- KNbS2 (space group P-6m2, hexagonal): HSE06 calculated E_g 1.31 eV
- Hf2Zr2S7Se (space group P3m1): LDA (remark: doubtful: it includes the strain energy of another functional's geometry) formation energy per atom -1.64 eV/atom
- ZnGa2SSe3 (space group P1): TASK conduction-band effective mass 0.24 mₑ
- Mn2CuIn (space group F-43m, cubic): r²SCAN formation energy per atom -0.04 eV/atom
- C2H6IAs (space group Pbca, orthorhombic): r2SCAN+D3(BJ) average volume per atom 13.9 Å^3/atom
- Cu2GeSe3 (space group Cm): MACE-MPA-0 (machine-learned potential) average volume per atom 22.4 Å^3/atom [observed: Cu2GeSe3 (Cc): volume 21.48 Å³/atom (293 K, diffraction)]
- K2CdTiO4 (space group I-4, tetragonal), +3.38% shear strain between [001] and [110]: vdW-DF-C09 calculated direct gap E_g,dir 3.349 eV
- FrRb2Ag3Sb2 (space group R-3m, rhombohedral): PBEsol elastic tensor component C13 14.09 GPa, elastic tensor component C33 33.82 GPa, elastic tensor component C44 12.91 GPa, ν_VRH 0.282, longitudinal wave velocity of the polycrystalline aggregate 2.375 km/s, polycrystalline shear wave velocity 1.309 km/s